Calculated properties

Q: What does DFT (PBE) give for h-scandium nitride in P6_3/mmc, #194 (P63/mmc symmetry prior to optimization)?
A: The E_f is -1.82 eV/atom.
Measurements on ScN (Fm-3m) find a formation enthalpy of -68 kcal/mol (298 K).

Q: What does PET-MAD-S 1.6 (machine-learned potential) give for GaIn2SbAs2 in Imm2, #44?
A: The average volume per atom is 28.6 Å³/atom.

Task: estimate the DFT (PBE) result for HfZr4O10 in I4/mmm.
Answer: calculated minimum vertical band gap 3.432 eV

Task: estimate the revPBE result for ordered Cd0.5Zn0.5GeO3 in R3, #146.
Answer: average volume per atom 11.5 Å³/atom

Q: What does PET-OMat-S (machine-learned potential) give for Mn2SbPb in P-6m2 (+2% biaxial strain in the (0001) plane)?
A: The energy relative to the unstrained structure is 6.322 meV atom⁻¹ and the mean in-plane stress (negative in compression) is 2.345 GPa.

Q: What does DFT-LDA give for AlScYN3 in P3m1, #156 (remark: doubtful: the gap is so narrow that the bands may be inverted)?
A: The directional harmonic mean hole mass ⟨1/mh*⟩⁻¹ is 0.424 m₀.

Task: estimate the PET-OMat-S (machine-learned potential) result for PdCo3B2 in Fmm2, #42 (under uniaxial strain of -1.5% in the [001] direction).
Answer: average volume per atom 9.5 Å³/atom

Q: What does DFT (PBE) give for Hf2CN in R-3m, #166 (remark: doubtful)?
A: The E_f is -1.45 eV/atom.

Q: What does DFT-LDA give for MoTiSi in P-62m, #189 (lattice parameters set to TiCoSi values)?
A: The calculated energy band gap is 0.00 eV.

Q: What does GFN1-xTB (tight binding) give for ordered Sn0.1Si0.4Ge0.5 in Cm, #8 (under uniaxial strain of +4.5% in the [001] direction)?
A: The energy relative to the unstrained structure is 15.91 meV atom⁻¹ and the uniaxial stress (+ tensile, − compressive) is 4.707 GPa.

Task: estimate the MACE-MPA-0 (machine-learned potential) result for NiIrCoSi6 in P3m1, #156 (remark: without LO-TO splitting).
Answer: top zone-centre optical mode 360 cm-1

Q: What does DFT-LDA give for Ga3AsSb2 in I-4m2 (+1.5% biaxial strain in the (001) plane)?
A: The calculated energy band gap is 0.00 eV.

Q: What does DFT (PBEsol) give for a nanosheet of ordered VS1.5Se0.5?
A: The average nearest-neighbor distance is 2.350 Å, the geometric thickness (center to center of the outermost atoms) is 3.132 Å, the a-axis length is 3.158 Å, the cell parameter along the b axis is 5.468 Å and the average nearest-neighbor distance at the 6-coordinate V site is 2.367 Å.

Q: What does DFT (PBEsol) give for tetragonal perovskite BTO (at 8 gigapascals)?
A: The a-axis length is 3.917 Å, the lattice parameter c is 3.924 Å, the ρ is 6.431 g/cc, the average nearest-neighbor distance is 2.097 Å, the shortest center-to-vertex distance in the Ba coordination polyhedron is 2.755 Å and the longest Ba–neighbour distance in the first coordination sphere is 2.790 Å.
In experiments on BaTiO3 (tetragonal, P4mm) at ambient pressure, a = 3.995, c = 4.034 Å (298 K) and the density is 6000 kg/m³.

Task: estimate the rigid-ion Morse (force field) result for SnO2 in P42/nmc (remark: doubtful: the cell is unstable against strain in DFT).
Answer: elastic stiffness constant C11 322.9 GPa, elastic stiffness constant C12 210.7 GPa, elastic stiffness constant C13 23.69 GPa, elastic stiffness constant C33 170.6 GPa and elastic stiffness constant C44 -14.41 GPa

Q: What does GFN1-xTB (tight binding) give for SiC (silicon carbide) in Cm, #8?
A: The average volume per atom is 11.6 Å³/atom.
In the lab, SiC (R3m) shows a volume of 10.36 Å³/atom (diffraction).